Within r2SCAN meta-GGA, K2LiGaF6 (Fm-3m, cubic) is found to have a clamped-ion dielectric permittivity ε(∞) of 2.10, a lowest zone-center optical phonon frequency of 104 1/cm and a highest phonon frequency at Γ with the non-analytical term correction of 542 1/cm.
Li3Ge (R-3m, rhombohedral) was studied in r2SCAN meta-GGA, where its magnetization M equals 0.00 μB per atom.
ScGaH (Cmcm, orthorhombic) was studied in r2SCAN meta-GGA, where its magnetization M equals 0.00 μB per atom.
PbBi2O4 (Cmc21, orthorhombic) was studied in GGA-PBE, where its formation energy equals -1.15 eV atom⁻¹.
Within rev-vdW-DF2, 2H-LiNbS2 (P63/mmc) is found to have a magnetization M of 0.00 μB per atom.
RhCuZn2 (I4/mmm, tetragonal) was studied in anisotropic Eliashberg theory in PBEsol, where its anisotropic Eliashberg Tc equals 0.0 K.
Within r2SCAN meta-GGA, CaZnTi2O6 (R3, rhombohedral) is found to have a magnetization M of 0.00 μB per atom.
Within an independent-particle absorption spectrum (r²SCAN+rVV10, shifted to HSE06's gap), SrTiCl6 (P1, triclinic) is found to have a Δn(589 nm) of 0.079, an optical constant n at 589 nm of 2.04 and a computed absorption onset relative to the band gap of 0.06 eV.
Within r²SCAN+rVV10, Ba2Ge (Pnma, orthorhombic) is found to have a ρ_calc of 5.05 g cm⁻³, a decomposition energy (negative if stable) of -71 meV per atom and an atomisation energy per atom of 3.50 eV atom⁻¹.
CdO (P42/mnm, tetragonal) was studied in r2SCAN meta-GGA, where its ρ_calc equals 6.28 g cm⁻³ and its atomisation energy per atom equals 3.10 eV atom⁻¹. Experiment gives CdO (Fm-3m) a density of 8.15 g/cm³ (293 K, crystalline) and a cohesive energy of 148 kcal/mol.
Within DD-RSH-CAM, Si2O3 (R-3c, rhombohedral) is found to have a computed band gap of 7.91 eV.
Within r2SCAN meta-GGA, Mg3ZnO4 (I4/mmm, tetragonal) is found to have a formation energy of -2.62 eV atom⁻¹.
Cs2SrTa2O7 (C2/c) was studied in r²SCAN, of the electrons alone, at long wavelengths, where its n equals 1.694 and its birefringence equals 0.016.
orthorhombic PbHfO3 (Pbam, orthorhombic) was studied in r2SCAN meta-GGA, where its volume per atom equals 14.1 Å³ per atom. As measured, it has a volume of 14.10 Å³/atom (100 K, diffraction).
Within r2SCAN meta-GGA, SrHgBiH (P3m1, trigonal) is found to have a computed band gap of 0.00 eV.
NbRuH6 (Fm-3m, cubic) was studied in GGA-PBE, where its magnetization M equals 0.12 μB per atom.
Within rev-vdW-DF2, BiF5 (I4/m, tetragonal) is found to have a volume per atom of 15.5 Å³ per atom. In the lab, it shows a volume of 15.26 Å³/atom (diffraction).
Mg3Rh2Hg (P4/mmm, tetragonal) was studied in r2SCAN meta-GGA, where its ρ_calc equals 8.11 g cm⁻³, its decomposition energy (negative if stable) equals 6 meV per atom and its density of states at the Fermi level equals 0.32 per eV per atom.
RaPd2Cd2 (I4/mmm) was studied in r2SCAN meta-GGA, where its ρ_calc equals 8.93 g cm⁻³, its decomposition energy (negative if stable) equals 21 meV per atom, its atomisation energy per atom equals 2.82 eV atom⁻¹ and its density of states at the Fermi level equals 0.36 per eV per atom.
Within r2SCAN meta-GGA, MoMnRh2 (Pmma, orthorhombic) is found to have a formation energy of -0.29 eV atom⁻¹.
Within the Wannier-Mott model (on r²SCAN's masses and permittivity), Ca2HgAs2 (Cmc21, orthorhombic) is found to have an exciton Bohr radius (Wannier-Mott model) of 75.8 Å and an exciton binding energy in the hydrogenic Wannier model of 0.009 eV.
Within GGA-PBEsol, LiNiRhGe (F-43m) is found to have a phonon-limited electrical resistivity at room temperature in the lowest-resistivity direction of 8.32 μΩ cm, a ratio of the resistivity along the least conductive direction to that along the most conductive of 1.00, an electron-phonon resistivity at 77 K in the Ziman approximation of 1.22 μΩ cm, a temperature coefficient of resistivity (TCR) due to electron-phonon scattering at room temperature of 0.372 % per K, a Drude relaxation time at room temperature of 20.4 fs and a ħω_p (PBEsol) of 5.37 eV.
FeHfTe (F-43m, cubic) was studied in r²SCAN+rVV10, where its ρ_calc equals 11.14 g cm⁻³, its decomposition energy (negative if stable) equals 249 meV per atom and its atomisation energy per atom equals 5.08 eV atom⁻¹.
ScNi4Be8 (I4/mmm, tetragonal) was studied in r2SCAN meta-GGA, where its formation energy equals -0.30 eV atom⁻¹.
Within r²SCAN+rVV10, RhTe2 (Pnnm) is found to have a volume per atom of 23.8 Å³ per atom. As measured, RhTe2 (Pa-3) has a volume of 22.27 Å³/atom (diffraction).
Within r2SCAN meta-GGA, Sc6WO12 (R-3, rhombohedral) is found to have a volume per atom of 11.3 Å³ per atom. Experiment gives Sc6WO12 (R-3) a volume of 11.66 Å³/atom (diffraction).
Within PBEsol, quasi-harmonic to first order, Zr5Pb3Ge (P63/mcm) is found to have a linear thermal expansivity α averaged from 300 K to 1000 K using the PBEsol functional of 10.2 ppm/K, a direction-averaged linear CTE at room temperature from PBEsol of 9.8 ppm/K, a PBEsol Grüneisen parameter γ at room temperature of 1.73 and a (∂P/∂T)_V at room temperature from PBEsol of 3.24 MPa/K.
Within PBE+U, Li3FeF6 (R3) is found to have a volume per atom of 10.4 Å³ per atom.
Within r²SCAN+rVV10, from the optical spectrum, SrAu4Zn2 (I4/mmm, tetragonal) is found to have a Drude plasma frequency of 5.48 eV.
Within HSE06 hybrid DFT, HoBi2RhO6 (R3, rhombohedral) (remark: 4f levels left out) is found to have a computed smallest direct gap of 2.90 eV.
L21 Ru2TiAl was studied in r2SCAN meta-GGA, where its lowest principal value of ρe-ph at room temperature from the r2SCAN functional equals 23.13 μΩ cm, its ratio of the largest to the smallest principal resistivity calculated with r2SCAN equals 1, its r2SCAN electron-phonon resistivity at 77 K in the Ziman approximation equals 2.65 μΩ cm, its r2SCAN phonon-limited TCR at room temperature equals 0.38 % per K, its Drude relaxation time at room temperature equals 8.9 fs and its plasma energy ħω_p (r2SCAN) equals 4.87 eV.
Within GGA-PBEsol, Hf2Pb (I4/mmm, tetragonal) is found to have a minimum plasma frequency over all directions of 3.15 eV, a largest plasma energy ħω_p along any direction of 4.20 eV, a vF (rms) of 4.01 10⁵ m/s, a bulk resistivity times mean free path, ρ0λ of 13.6 10⁻¹⁶ Ω m², a best-axis ρλ product of 11.7 10⁻¹⁶ Ω m² and a resistivity × electron MFP, worst axis of 20.3 10⁻¹⁶ Ω m².